Simulation summary

When orthorhombic CsRbAsBr5 (Imm2, #44) is calculated with PET-OMat-S (machine-learned potential), the volume is 41.3 Å³/atom.
We ran PET-OMat-S (machine-learned potential) on rhombohedral potassium iridium sulfide (KIrS2) (R3m, #160) and found that its volume is 20.6 Å³/atom.
We ran DFT-HSE06 on monoclinic ordered PbGeP0.5As1.5 (C2, #5) and found that its volume is 25.7 Å³/atom.
We ran PET-MAD-S 1.6 (machine-learned potential) on Ca2SrMg (Cmmm) and found that its volume is 40.6 Å³/atom.
When tetragonal Ca3SbIBr2 (P4/mmm, #123) is calculated with r2SCAN+D3(BJ)+SOC, the volume is 33.3 Å³/atom.
When Fe2P-type Pd2Ge (-2% biaxial strain in the (0001) plane) is calculated with LAK, the volume is 15.9 Å³/atom.
We ran r2SCAN+D3(BJ) on pyrophyllite dehydroxylate (Al2Si4O11) and found that its volume is 12.8 Å³/atom. In experiments on it, the volume is 13.02 Å³/atom (diffraction).
When TiPtSi (F-43m) (at 4 GPa) is calculated with SCAN+rVV10, the volume is 16.1 Å³/atom.
We ran DFT (LDA) on tetragonal titanium cobalt silicide (TiCoSi) (P4/nmm, #129) and found that its volume is 12.6 Å³/atom.
When monoclinic CdHg2In3Sb3Te3 (Cm, #8) is calculated with MACE-MPA-0 (machine-learned potential), the volume is 36.5 Å³/atom.
We ran DFT-PBEsol on hexagonal rubidium zinc antimonide (RbZnSb) (P-6m2, #187) and found that its volume is 32.5 Å³/atom.
When tetragonal intermetallic V2Ru3Cu (P4/mmm, #123) is calculated with AM05, the volume is 12.9 Å³/atom.
When cubic ordered Ge0.375Sn0.625 (P-43m, #215) is calculated with GFN1-xTB (tight binding), the volume is 29.6 Å³/atom.
We ran AM05 on rhombohedral aluminum platinum sulfide (AlPtS2) (R-3m, #166) and found that its volume is 17.5 Å³/atom.
When brownmillerite Sr2In2O5 (Ima2, #46) (+0.8% uniaxial strain along [100]) is calculated with DFT-r2SCAN, the volume is 15.6 Å³/atom. Experiment gives unstrained Sr2In2O5 (Ima2) a volume of 15.46 Å³/atom (diffraction).
We ran r2SCAN+D3(BJ)-ATM on cubic ordered Ba0.25Ca0.75O (Pm-3m, #221) and found that its volume is 15.9 Å³/atom.
We ran DFT-r2SCAN on hexagonal Ta2GeC (P63/mmc, #194) and found that its volume is 14.1 Å³/atom.
We ran r2SCAN+D3(BJ) on tetragonal copper vanadium sulfide (Cu2VS4) (P-42m, #111) and found that its volume is 20.2 Å³/atom.
We ran HSE12 on rhombohedral potassium hexafluoroosmate(V) (R-3m, #166) and found that its volume is 16.2 Å³/atom. Measurements on KOsF6 (R-3) find a volume of 15.14 Å³/atom (diffraction).
When hexagonal barium oxide (P63/mmc, #194) (at 4 GPa) is calculated with DFT-PBEsol, the volume is 23.0 Å³/atom.
We ran optB88-vdW on orthorhombic intermetallic W2IrNi (Pmm2, #25) and found that its volume is 14.4 Å³/atom.
We ran DFT (LDA) on cubic calcium hafnium selenide (Ca6HfSe8) (Fm-3m, #225) and found that its volume is 25.4 Å³/atom.
We ran PBEsol+U on Al2VAsO8 (F-43m) and found that its volume is 10.8 Å³/atom.
When Bi6WO12 (R-3) is calculated with AM05, the volume is 15.1 Å³/atom.